{"compound": "Tl2FBr", "space_group": "P4/mmm", "method": "LDA", "calculated lowest direct band-gap energy E_dir [eV]": 0.709}
{"compound": "Zn6TeS2Se3", "space_group": "C2", "method": "PBE0@PBE", "calculated lowest direct band-gap energy E_dir [eV]": 3.105}
{"compound": "WSSe", "system": "nanosheet", "method": "LAK", "calculated lowest direct band-gap energy E_dir [eV]": 1.783}
{"compound": "CsCu2Br3", "space_group": "Cmcm", "method": "PBE", "calculated lowest direct band-gap energy E_dir [eV]": 1.475, "experimental value": "optical gap = 3.89 eV (powder, photoluminescence excitation peak at room temperature)"}